DFT results

Within DFT-PBEsol, CoAu3In3Sn (Pmm2) (spins alternating (001) planes) is found to have a lattice constant a of 3.514 Å, a lattice constant b of 4.278 Å, a lattice constant c of 10.32 Å, a density of 11.92 g/cm³ and a mean distance to the nearest neighbour of 2.734 Å. Within r2SCAN+D3(BJ), Nb3TeI7 (P3m1) (+0.8% uniaxial strain along [11-20]) is found to have a lattice constant a of 7.671 Å, a lattice constant c of 6.937 Å, a density of 6.052 g/cm³, a mean distance to the nearest neighbour of 2.808 Å, a shortest distance from Nb to its first shell of neighbours of 2.706 Å and a longest distance from Nb to its first shell of neighbours of 3.069 Å. In the lab, AgAlO2 (Pna21) shows a = 5.431, b = 6.98, c = 5.375 Å (diffraction, on the paper's own axes). Within DFT-r2SCAN, beta-AgAlO2 (uniaxially strained by +0.5% along [010]) is found to have a lattice constant a of 5.381 Å, a lattice constant b of 7.003 Å, a lattice constant c of 5.409 Å, a density of 5.436 g/cm³, a mean distance to the nearest neighbour of 1.906 Å and a shortest distance from Al to its first shell of neighbours of 1.755 Å. Within DFT-HSE06, K6OSe2 (P-3m1) is found to have a lattice constant a of 7.406 Å, a lattice constant c of 5.521 Å, a density of 2.587 g/cm³, a mean distance to the nearest neighbour of 2.758 Å, a shortest distance from K to its first shell of neighbours of 2.578 Å and a longest distance from K to its first shell of neighbours of 2.578 Å. NbNi2Si2 (I4/mmm) was studied in DFT-r2SCAN, where its lattice constant a equals 3.587 Å, its lattice constant c equals 9.917 Å, its density equals 6.934 g/cm³ and its mean distance to the nearest neighbour equals 2.342 Å. Within r2SCAN+D3(BJ), ordered W0.5Mo0.5VSe4 (Cm) (biaxially strained by -0.8% in the (100) plane) is found to have a lattice constant a of 12.89 Å, a lattice constant b of 3.282 Å, a lattice constant c of 11.37 Å, a density of 7.082 g/cm³, a mean distance to the nearest neighbour of 2.473 Å and a shortest distance from V to its first shell of neighbours of 2.416 Å. Within DFT-r2SCAN, ZnCrF6 (R-3) (remark: doubtful) is found to have a lattice constant a of 4.982 Å. La3Au3AsP2H3 (R3) was studied in DFT-r2SCAN, where its lattice constant a equals 7.422 Å, its lattice constant c equals 13.68 Å, its density equals 8.760 g/cm³ and its mean distance to the nearest neighbour equals 2.157 Å. Within DFT-r2SCAN, OsRhPtNi (Pmmm) (biaxially strained by +3.6% in the (010) plane) is found to have a lattice constant a of 3.881 Å, a lattice constant b of 3.654 Å, a lattice constant c of 3.946 Å, a density of 16.23 g/cm³, a mean distance to the nearest neighbour of 2.665 Å and a shortest distance from Ni to its first shell of neighbours of 2.665 Å. SnGe3 (P-4m2) was studied in DFT-r2SCAN, where its lattice constant a equals 4.170 Å, its lattice constant c equals 5.927 Å, its density equals 5.424 g/cm³ and its mean distance to the nearest neighbour equals 2.529 Å. Within DFT-r2SCAN, VFe5S8 (Pm) (biaxially strained by -2.4% in the (001) plane) is found to have a lattice constant a of 8.505 Å, a lattice constant b of 3.141 Å, a lattice constant c of 8.856 Å, a density of 4.608 g/cm³, a mean distance to the nearest neighbour of 2.190 Å and a shortest distance from S to its first shell of neighbours of 2.122 Å. In the lab, Li3Sb (P63/mmc) shows a = 4.7, c = 8.31 Å (Na3As type) and a density of 2.96 g/cm³ (hexagonal, calculated density). hexagonal Li3Sb was studied in DFT-PBEsol, where its lattice constant a equals 4.643 Å, its lattice constant c equals 8.258 Å, its density equals 3.071 g/cm³, its mean distance to the nearest neighbour equals 2.681 Å, its shortest distance from Sb to its first shell of neighbours equals 2.681 Å and its longest distance from Sb to its first shell of neighbours equals 2.997 Å. Within DFT-r2SCAN, Al3B4N6As (R3m) (biaxially strained by -0.8% in the (0001) plane) is found to have a lattice constant a of 2.906 Å, a lattice constant c of 50.88 Å, a density of 3.792 g/cm³, a mean distance to the nearest neighbour of 1.655 Å, a shortest distance from As to its first shell of neighbours of 1.936 Å and a strain normal to the (0001) plane of 0.298 %. Within DFT-HSE06, BiS2 (C2/m) (4 GPa) is found to have a lattice constant a of 15.62 Å, a lattice constant b of 3.941 Å, a lattice constant c of 11.00 Å, a density of 6.806 g/cm³, a mean distance to the nearest neighbour of 2.429 Å and a shortest distance from S to its first shell of neighbours of 2.025 Å. HfTiIr4Zn2 (I-4m2) (-0.8% biaxial strain in the (001) plane) was studied in DFT-r2SCAN, where its lattice constant a equals 6.124 Å, its lattice constant c equals 12.65 Å, its density equals 15.76 g/cm³, its mean distance to the nearest neighbour equals 2.659 Å, its shortest distance from Zn to its first shell of neighbours equals 2.642 Å and its longest distance from Zn to its first shell of neighbours equals 3.237 Å. ordered Cd0.5Hg0.5Se0.5Te0.5 (Pmm2) was studied in DFT-PBEsol, where its lattice constant a equals 4.473 Å, its lattice constant b equals 4.475 Å, its lattice constant c equals 6.287 Å, its density equals 6.856 g/cm³ and its mean distance to the nearest neighbour equals 2.702 Å. When PdSn (Pnma) is measured, a = 6.13 Å (oP8, on the paper's own axes). Within DFT-r2SCAN, PdSn (Pnma) is found to have a lattice constant a of 6.151 Å, a lattice constant b of 3.914 Å, a lattice constant c of 6.486 Å, a density of 9.576 g/cm³, a mean distance to the nearest neighbour of 2.667 Å and a shortest distance from Sn to its first shell of neighbours of 2.667 Å. Within DFT-r2SCAN, VW3O8 (Immm) is found to have a lattice constant a of 5.652 Å, a lattice constant b of 6.816 Å, a lattice constant c of 6.856 Å, a density of 9.185 g/cm³, a mean distance to the nearest neighbour of 1.960 Å and a shortest distance from W to its first shell of neighbours of 1.961 Å. Fe2Co3Pt (P-3m1) was studied in DFT-PBEsol, where its lattice constant a equals 4.006 Å, its lattice constant c equals 5.011 Å, its density equals 11.53 g/cm³, its mean distance to the nearest neighbour equals 2.406 Å, its shortest distance from Co to its first shell of neighbours equals 2.358 Å and its longest distance from Co to its first shell of neighbours equals 2.710 Å. Within r2SCAN+rVV10, AgCuSe6 (C2/m) (biaxially strained by +1% in the (100) plane) is found to have a lattice constant a of 14.44 Å, a lattice constant b of 3.796 Å, a lattice constant c of 7.293 Å, a density of 5.429 g/cm³, a mean distance to the nearest neighbour of 2.384 Å and a shortest distance from Ag to its first shell of neighbours of 2.629 Å. Within DFT-r2SCAN, LuNi4Ga2Al (R-3m) (-0.5% biaxial strain in the (10-10) plane) is found to have a lattice constant a of 4.045 Å, a lattice constant c of 23.21 Å, a density of 8.771 g/cm³, a mean distance to the nearest neighbour of 2.421 Å, a shortest distance from Ga to its first shell of neighbours of 2.378 Å and a longest distance from Ga to its first shell of neighbours of 3.126 Å. Within DFT-r2SCAN, Pb3MgHg2Te6 (Cmmm) (at 2 GPa) is found to have a lattice constant a of 6.274 Å, a lattice constant b of 18.41 Å, a lattice constant c of 6.280 Å, a density of 8.300 g/cm³, a mean distance to the nearest neighbour of 3.013 Å and a shortest distance from Te to its first shell of neighbours of 2.862 Å. In the lab, C5H12Cl2N4OZn (P-1) shows a = 7.878, b = 7.895, c = 9.16 Å (single crystal, 100 K, single-crystal X-ray diffraction, on the paper's own axes). Within r2SCAN+D3(BJ), C5H12Cl2N4OZn (P-1) (6 GPa) is found to have a lattice constant a of 6.658 Å, a lattice constant b of 7.592 Å, a lattice constant c of 8.442 Å, a density of 2.258 g/cm³, a mean distance to the nearest neighbour of 1.236 Å and a shortest distance from Zn to its first shell of neighbours of 1.926 Å. Ba2LaTaO6 (C2/m) was studied in DFT-r2SCAN, where its lattice constant a equals 10.53 Å, its lattice constant b equals 6.094 Å, its lattice constant c equals 6.168 Å, its density equals 7.083 g/cm³, its mean distance to the nearest neighbour equals 2.182 Å and its β of the conventional cell equals 125.2 °.